Calculated properties

In experiments on C18H14N2O2S2 (P21/c), the volume is 10.31 Å³/atom (296 K, diffraction). With SevenNet-0+D3(BJ) (machine-learned potential), we obtain for C18H14N2O2S2 [P21/c] a V/N of 9.4 Å^3/atom.
Calculations on Ta2CaK2O7 [I4/mmm, #139] with SevenNet-0 (machine-learned potential) (remark: without LO-TO splitting) yield a highest-frequency Γ mode without LO–TO splitting of 778 cm⁻¹.
Calculations on PbAuTeF [P4/nmm, #129] with GGA-PBEsol yield a V/N of 21.5 Å^3/atom.
With LAK, we obtain for beta-tungsten diphosphide a DOS near EF (about ±0.2 eV) of 0.165 states/eV per atom.
With r²SCAN, we obtain for Zn3MnTe4 [R3m, #160] (++− spin pattern) a total magnetic moment per atom of 0.21 μB per atom.
Calculations on FeCo4Ni2 [R3m] with GGA-PBEsol yield a V/N of 10.5 Å^3/atom.
With GGA-PBEsol, we obtain for SnLiNO [Pmmn, #59] a bulk modulus B of 115 GPa.
Calculations on Cu2BeSiS4 [Aem2, #39] with GGA-PBEsol (remark: doubtful) yield a directionally averaged hole effective mass (harmonic mean) of 0.988 m₀.